Simulation summary

ThSi [Pnma] by r2SCAN+rVV10 -> V/N 24.2 Å3/atom; vs measured: volume = 24.08 Å³/atom (diffraction)
In2Te3 [Imm2] by rev-vdW-DF2 -> V/N 36.2 Å3/atom; vs measured: In2Te3 (F-43m): volume = 35.18 Å³/atom (diffraction)
TlGaTe2 [I4/mcm] by BLYP -> V/N 36.8 Å3/atom; vs measured: volume = 30.48 Å³/atom (diffraction)
half-Heusler TiNiSn [F-43m] by PET-OMATPES (a learned potential that was trained on r2SCAN), at its own relaxed structure and not DFT's -> V/N 17.2 Å3/atom; vs measured: volume = 17.47 Å³/atom (diffraction)